CsNaMoO4·2H2O (P212121): theory against experiment

Volume: calculated: DFT (r2SCAN) 14.31 Å³/atom | lab: 14.47 Å³/atom (295 K, diffraction)